Computed values

Formula, Space group, Case, expt., Theory, Volume [Å³/atom]
InGaAsBi, Pmm2, -, -, PET-OMAD-S (machine-learned potential), 29.8
Sr2InTaO6, C2/m, -, volume = 13.61 Å³/atom (diffraction), r²SCAN, 13.5
GaAlSb2, R3m, -, -, MACE-MPA-0 (machine-learned potential), 29.9
KPb2PCl2, P-6m2, 2 GPa, -, GGA-PBE, 28.5
Ag3CdNiSe4, P-43m, ferromagnetic order, -, RPBE, 26.4
WMo6, R-3, -2% biaxial strain in the (0001) plane, -, MACE-MPA-0 (machine-learned potential), 15.5
AgCuPdSb, F-43m, -, -, r²SCAN, 16.8
tetragonal perovskite SZO, -, -, SrZrO3 (Pnma): volume = 13.79 Å³/atom (diffraction), rigid-ion Morse (force field), 14.1
CdHgSeTe, P3m1, -, -, Stillinger-Weber (force field), 30.9
SrCaRu2O6, I-42m, uniaxial strain ε = +3% along [100], -, SevenNet-l3i5 (machine-learned potential), 12.3
LaLuGa2O6, I-42m, -, -, r²SCAN, 11.2
sulvanite copper tantalum telluride, -, -, -, LDA, 24.1